DFT results

stumpflite (PtSb), neutral antimony interstitial, 32-atom cell, Sb-rich by DFT (PBE) -> formation energy 3.48 eV
Pd₃PtTe₄ (P3̄m1, No. 164) by DFT (PBE) -> density of states within about 0.2 eV of the Fermi level 0.499 states/eV per atom
AlGa₃In₂N₆ (Cm, No. 8) by DFT (PBEsol) -> calculated band gap 0.61 eV
1T-S₂Ta, two-dimensional crystal, 4 layers by DFT (r2SCAN) -> work function 5.18 eV [experiment: S2Ta (P-3m1): work function 5.2 eV]
AlBSb₂ (R3m, No. 160), (112̄0) slab, 8.0 Å film by WC -> ionization potential 4.76 eV
ThPt3 (P63/mmc) by DFT-LDA (remark: doubtful: it includes the strain energy of another functional's geometry) -> formation energy -1.05 eV per atom
CGe₂Sn₃ (F222, No. 22) by PBEsol+D3 -> density of states within about 0.4 eV of the Fermi level 0.173 states/eV per atom
TlTaS3 (Pnma), (010) surface, 3.5 Å film by DFT (PBEsol) -> ionization potential 6.37 eV
TiW₂ (Cmmm, No. 65), (010) slab, 13.5 Å film by DFT (PBE) -> work function 4.55 eV
Ge₆SiSn₅ (P31m, No. 157), neutral vacant germanium site (site 3 of 3), 36-atom cell, from the pure elements by DFT (r2SCAN) (remark: doubtful: it includes the strain energy of another functional's geometry) -> formation energy 2.39 eV
CInTi₂ MAX phase, (112̄0) slab, 6.2 Å film by DFT (r2SCAN) -> density of states within about 0.2 eV of the Fermi level 0.763 states/eV per atom
Hf5Ga3 (P63/mcm) by DFT (PBE) -> lattice constant a 8.023 Å, lattice constant c 5.711 Å [experiment: a = 7.96, c = 5.678 Å (powder X-ray diffraction)]